zinc blende InN, -3% biaxial strain in the (001) plane; GFN1-xTB (tight binding) (remark: without LO-TO splitting); maximum zone-center phonon frequency (no LO-TO splitting) 438 cm-1 [experiment: InN (F-43m): highest zone-centre phonon = 457 cm⁻¹ (film, Raman scattering)]
Sr2TiNbO6 in P4/mmm; DFT (PBEsol) (remark: without LO-TO splitting); maximum zone-center phonon frequency (no LO-TO splitting) 748 cm-1
tetragonal Li$_3$PS$_4$ in I$\bar{4}$2m, at 5 GPa; r2SCAN meta-GGA (remark: without LO-TO splitting); maximum zone-center phonon frequency (no LO-TO splitting) 561 cm-1
rock-salt YSb in Fm-3m, on the lattice of YBi; DFT (PBE) (remark: without LO-TO splitting); maximum zone-center phonon frequency (no LO-TO splitting) 139 cm-1
trigonal ordered Mg$_{0.5}$Zn$_{0.5}$Se in P3m1; PET-OMat-S+D3(BJ) (machine-learned potential) (remark: without LO-TO splitting); maximum zone-center phonon frequency (no LO-TO splitting) 297 cm-1
orthorhombic YNbO$_4$ in Cmmm; MACE-MPA-0 (machine-learned potential) (remark: without LO-TO splitting); maximum zone-center phonon frequency (no LO-TO splitting) 742 cm-1 [experiment: YNbO4 (M fergusonite (monoclinic), C2/c): highest zone-centre phonon = 832 cm⁻¹ (Raman-active modes only, Raman spectroscopy)]
CsTlCl2 in P-3m1, on the lattice of CsTlBr2; DFT (PBEsol) (remark: without LO-TO splitting); maximum zone-center phonon frequency (no LO-TO splitting) 126 cm-1
trigonal ordered Hg$_{0.5}$Cd$_{0.5}$Se in P3m1, on the lattice of HgMgSe2; DFT (PBE) (remark: without LO-TO splitting); maximum zone-center phonon frequency (no LO-TO splitting) 189 cm-1
tetragonal NbAs in I4$_1$md, on the lattice of NbP; DFT (PBE) (remark: without LO-TO splitting); maximum zone-center phonon frequency (no LO-TO splitting) 312 cm-1 [experiment: unstrained NbAs (body-centred tetragonal, non-centrosymmetric (C4v), I41md): highest zone-centre phonon = 275 cm⁻¹ (single crystal, 300 K, Raman spectroscopy)]
t-HfO$_2$, at 7.5 GPa; DFT (PBE) (remark: without LO-TO splitting); maximum zone-center phonon frequency (no LO-TO splitting) 680 cm-1 [experiment: HfO2 (monoclinic, P21/c) at ambient pressure: highest zone-centre phonon = 774 cm⁻¹ (highest Raman-active mode, Raman spectroscopy)]
MgZn3O4 in Amm2, -3.6% uniaxial strain along [010], other dimensions held; DFT (PBEsol) (remark: without LO-TO splitting); maximum zone-center phonon frequency (no LO-TO splitting) 578 cm-1
trigonal In$_2$NP in P3m1; PET-MAD-S 1.6 (machine-learned potential) (remark: without LO-TO splitting); maximum zone-center phonon frequency (no LO-TO splitting) 501 cm-1
cubic Cs$_2$LiLaF$_6$ in Fm$\bar{3}$m; SevenNet-0 (machine-learned potential) (remark: without LO-TO splitting); maximum zone-center phonon frequency (no LO-TO splitting) 427 cm-1
Mo4AlCP2 in P-3m1; DFT (PBE) (remark: without LO-TO splitting); maximum zone-center phonon frequency (no LO-TO splitting) 565 cm-1
AgCrSSe in R3m; PET-OMat-S (machine-learned potential) (remark: without LO-TO splitting); maximum zone-center phonon frequency (no LO-TO splitting) 285 cm-1
orthorhombic ordered Ge$_{0.125}$Si$_{0.875}$ in Amm2, at 4.5 GPa; DFT (PBEsol) (remark: without LO-TO splitting); maximum zone-center phonon frequency (no LO-TO splitting) 524 cm-1